We ran RPBE on TiB (Pnma, #62) and found that its volume is 11 Å³ per atom. In experiments on it, the volume is 10.67 Å³/atom (diffraction).
When SnP2S6 (R3) is calculated with HSE06, the theoretical band gap is 2.3 eV. Measurements on it find a band gap of 2.3 eV (layered rhombohedral R3, single crystal, UV-Vis-NIR transmission).
When CsLu7S11 (Cmce, #64) is calculated with vdW-DF-cx, the formation energy is -2.1 eV per atom.
We ran BEEF-vdW on ZnBr2 (I41/acd) and found that its volume is 34 Å³ per atom. As measured, it has a volume of 29.42 Å³/atom (diffraction).